DFT results

Within r2SCAN meta-GGA, Al2 Ti2 W1 (C2/m) (+1.2% (001) biaxial strain) is found to have a maximum first-shell Ti–neighbour separation r_max of 3.338 Å and a lattice strain Δd/d0 of the (001) planes of -0.729 %.
Within r2SCAN meta-GGA, As1 Ta1 (I4₁md) (remark: without LO-TO splitting) is found to have a highest optical phonon frequency at Γ of 258 cm^-1. When it is measured, the highest zone-centre phonon is 260.9 cm⁻¹ (non-centrosymmetric body-centred tetragonal, single crystal, 300 K, polarized Raman scattering).
B2 NiMn (+1% biaxial (001) strain at constant perpendicular cell length) was studied in MACE-MPA-0 (machine-learned potential), where its E(ε) − E(0) equals 2.599 meV/atom and its ⟨σ∥⟩ (tension positive) equals 3.234 GPa.
Within rev-vdW-DF2, ordered Zr₀.₅Hf₀.₅Si₀.₅Ge₀.₅ (Pmmm) is found to have a calculated Eg of 0.00 eV.
Mo1 Se6 V2 (P1) (Cm ordered phase) was studied in HSE06+D3(BJ), where its calculated Eg equals 0.00 eV.
Within MACE-MPA-0 (machine-learned potential), In3 Sc3 Se8 Sn1 (R-3m) is found to have an elastic modulus C44 of 15.51 GPa, a Voigt-Reuss-Hill Poisson ratio ν_VRH of 0.251, a polycrystalline longitudinal elastic wave velocity vl of 3.402 km/s, a transverse elastic wave velocity in the polycrystal of 1.960 km/s and a Debye characteristic temperature from elastic data of 214.0 K.
As2 Nb1 (C2/m) (starting from the C2 structure) was studied in DFT (PBEsol), where its cell volume per atom equals 17.7 Å³ per atom. As measured, it has a volume of 18.01 Å³/atom (295 K, diffraction).
Within MACE-MPA-0 (machine-learned potential), NbMo8 (I4/mmm) is found to have a VRH shear modulus G of 107.9 GPa, a VRH-averaged elastic modulus E of 289.6 GPa, an elastic modulus C11 of 526.2 GPa, an elastic modulus C12 of 197.2 GPa, an elastic modulus C13 of 192.5 GPa and an elastic modulus C33 of 523.2 GPa.
C₂H₈FN₄O₄P (Cc) (pressurized to 4.5 GPa) was studied in r2SCAN+D3(BJ), where its frequency of the lowest Γ-point optical mode (negative values denote imaginary frequencies) equals 39.35 cm^-1.
Within r2SCAN+SOC, Al1 Cu6 Zr1 (P4/mmm) is found to have an average DOS within approximately ±0.2 eV of the Fermi level of 0.518 states/eV per atom.
Within DFT (PBEsol), Au1 S2 V1 (R-3m) (pressurized to 10 GPa) is found to have an average DOS within approximately ±0.2 eV of the Fermi level of 0.379 states/eV per atom and a mean Fermi velocity ⟨vF⟩ of 4.040 10⁵ m/s.
Within r2SCAN+rVV10, C₂H₇N₃O₂ (P-1) is found to have a cell volume per atom of 7.6 Å³ per atom. Experiment gives it a volume of 7.98 Å³/atom (293 K, diffraction).
Within r2SCAN meta-GGA, V3Mo4 (I4/mmm) is found to have an average DOS within approximately ±0.2 eV of the Fermi level of 0.594 states/eV per atom.
Al2Mo5 (C2/m) was studied in PET-OMAD-S (machine-learned potential), where its VRH shear modulus G equals 81.23 GPa, its VRH-averaged elastic modulus E equals 215.3 GPa, its Voigt-Reuss-Hill Poisson ratio ν_VRH equals 0.325, its polycrystalline longitudinal elastic wave velocity vl equals 6.119 km/s, its transverse elastic wave velocity in the polycrystal equals 3.115 km/s and its Debye characteristic temperature from elastic data equals 420.2 K.
Cu2 Ge1 S2 Te2 Zn1 (C2) (+1.2% (001) biaxial strain) was studied in HLE17, where its calculated minimum vertical band gap equals 0.586 eV.
Within DFT (PBEsol), Cs2PbHgCl6 (Fm-3m) (-2.4% uniaxial strain along [111]) (remark: doubtful) is found to have an average electron effective mass of 0.27 m0.
Within PBEsol+DMFT, VMo2O8 (C2/m) (on the lattice of TaMo2O8) is found to have a largest persistent d-electron local moment in the paramagnet of 0.836 Bohr magnetons, a max. instantaneous d moment of 1.552 Bohr magnetons and a quasiparticle mass enhancement 1/Z of 2.601.
Within PBEsol+D3, Bi1 Cu1 S2 (R-3m) (remark: doubtful: the gap is so narrow that the bands may be crossed or inverted) is found to have a calculated Eg of 0.12 eV. In the lab, Bi1 Cu1 S2 (Pnma) shows a band gap of 1.65 eV (approximate value).
Ti2TaVGe2 (Immm) was studied in optB88-vdW, where its calculated Eg equals 0.00 eV.
Rb2HgSe2 (C2/m) (on the lattice of Cs2HgSe2) was studied in GW (G0W0@HSE06), where its calculated Eg equals 3.39 eV.
C1 N1 Ti2 (C2/m) (-3% uniaxial strain parallel to [100]) was studied in CHGNet 0.3.0 (machine-learned potential), where its E(ε) − E(0) equals 6.144 meV/atom and its σ_uniaxial (tensile > 0) equals -6.669 GPa.
Co3 Pd5 (P4/mmm) was studied in DFT-LDA, where its elastic modulus C13 equals 189.7 GPa, its elastic modulus C33 equals 313.3 GPa, its elastic modulus C44 equals 129.3 GPa, its largest atomic spin magnetic moment equals 1.928 Bohr magnetons, its MCA energy (positive for easy-axis anisotropy) equals -0.058 meV/atom and its Ku equals -0.723 MJ/m³.
Co1 Nb6 (I4/mmm) (+1.5% uniaxial strain parallel to [001]) was studied in PET-MAD-S 1.6 (machine-learned potential), where its E(ε) − E(0) equals 1.706 meV/atom and its σ_uniaxial (tensile > 0) equals 2.241 GPa.
Within DFT (PBEsol), Mn1 Pd1 Sb4 (P2/m) (↑↑↓↓) is found to have an average DOS within approximately ±0.4 eV of the Fermi level of 0.480 states/eV per atom and a largest atomic spin magnetic moment of 1.579 Bohr magnetons.